Crystal & Space group & Case & Theory & Remark & Result & measured \\
\hline
Ti$_2$AlAuO$_6$ & Pmm2, #25 & external pressure of 5 GPa & PET-MAD-S 1.6 (machine-learned potential) & - & volume 11.3 Å³ per atom & - \\
TaMoP2Cl2 & P-6m2 & - & PBE+D3(BJ) & - & volume 17.3 Å³ per atom & - \\
Al$_3$Ga$_3$P$_5$As & P3m1, #156 & (0001) biaxial strain, ε$_∥$ = +1%, ε$_⊥$ = 0 & PET-OMat-S+D3(BJ) (machine-learned potential) & - & energy relative to the unstrained cell 2.689 meV/atom; mean in-plane stress, positive in tension 2.014 GPa & - \\
AuCu3-type Bi$_3$La & - & - & AM05 & - & volume 31.0 Å³ per atom & - \\
rock salt MnTe & Fm-3m, #225 & in the unit cell of CrTe & DFT (PBE) & - & net magnetic moment 2.23 μB per atom & - \\
BaSrZr2O6 & Pmm2 & - & DFT (PBEsol) & without LO-TO splitting & highest zone-center phonon frequency 752 cm⁻¹ & - \\
HfSn3O8 & Cmmm & -0.5% biaxial strain in the (001) plane & SevenNet-0 (machine-learned potential) & - & volume 12.6 Å³ per atom & - \\
ZnMnSSe & Cm, #8 & - & DFT (LDA) & doubtful: it includes the strain energy of another functional's geometry & formation energy -0.61 eV per atom & - \\
SnZrBa$_2$O$_6$ & Fm-3m, #225 & biaxial ε$_∥$ = +2%, (001) plane & HSE06@PBE & - & computed band gap 5.15 eV & unstrained BaZr0.5Sn0.5O3 (alloy, Pm-3m): band gap = 4.2 eV (UV-vis diffuse reflectance at room temperature) \\
AlIn$_2$As$_3$ & P3m1, #156 & in the unit cell of In$_2$GaAs$_3$ & DFT (PBE) & - & computed band gap 0.21 eV & - \\
LN-type SnZnO$_3$ & - & - & rigid-ion Morse (force field) & - & volume 11.0 Å³ per atom & - \\
CrRhCa$_3$O$_6$ & R-3c, #167 & - & PBE+U & - & lattice constant a 9.170 Å; lattice constant c 10.99 Å & - \\
TiZrPb$_2$O$_6$ & R3m, #160 & - & DFT (r2SCAN) & doubtful: it includes the strain energy of another functional's geometry & formation energy -2.61 eV per atom & - \\
Pb$_6$SSe$_2$Te$_3$ & C2/m, #12 & - & DFT (PBE) & doubtful & hole mass (harmonic mean over directions) 0.134 m_e & - \\
anatase TiO$_2$ & - & external pressure of 8 GPa & DFT (PBEsol) & - & volume 10.9 Å³ per atom & TiO2 (I41/amd) at ambient pressure: volume = 11.35 Å³/atom (298 K, diffraction) \\
Y$_2$Sc$_3$N$_5$ & C2/m, #12 & in the unit cell of Sc$_3$In$_2$N$_5$ & DFT (PBEsol) & - & mean distance to the nearest neighbour 2.227 Å; mean distance from the Y site to its 6 nearest neighbours 2.321 Å & - \\
WHfO$_5$ & Pmc2$_1$, #26 & in the unit cell of TiWO$_5$ & DFT (LDA) & - & mean electron effective mass 0.92 electron masses & - \\
ScAlN2 & P-3m1 & -0.75% biaxial strain in the (0001) plane & DFT (PBEsol) & - & lattice constant a 2.999 Å; lattice constant c 14.85 Å; density 4.306 g/cm³; mean distance to the nearest neighbour 2.117 Å; shortest distance from N to its first shell of neighbours 2.064 Å; longest distance from N to its first shell of neighbours 2.182 Å & - \\
BiLi$_6$As & P4/mmm, #123 & - & DFT (PBEsol) & - & volume 16.4 Å³ per atom & - \\
α-Ge$_3$N$_4$ & - & biaxial ε$_∥$ = +2%, (10-10) plane & HSE06@PBE & - & computed band gap 3.43 eV & - \\
Ga$_2$BaO$_4$ & Cc, #9 & in the unit cell of PbGa$_2$O$_4$ & DFT (PBE) & - & computed band gap 3.07 eV & - \\
AlGa$_6$P$_3$As$_4$ & R3m, #160 & [11-20] axis strained by +3%, remaining dimensions unchanged & AM05 & - & mean electron effective mass 0.16 electron masses & - \\
Ga$_5$InTe$_6$ & - & nanosheet & r2SCAN+D3(BJ) & - & mean electron effective mass 0.36 electron masses & - \\
4H-SiC & - & input structure: variant 1 in space group P63mc & DFT (PBE) & - & density 3.172 g/cm³; mean distance to the nearest neighbour 1.894 Å; lattice constant a 3.094 Å; lattice constant c 10.13 Å; shortest distance from Si to another atom 1.893 Å & density = 3.21 g/cm³ (mixed 4H and 6H, ceramic, sintered with 1.5 wt% C added, about 0.6 wt% O in powder), a = 3.081, c = 10.085 Å (4H) \\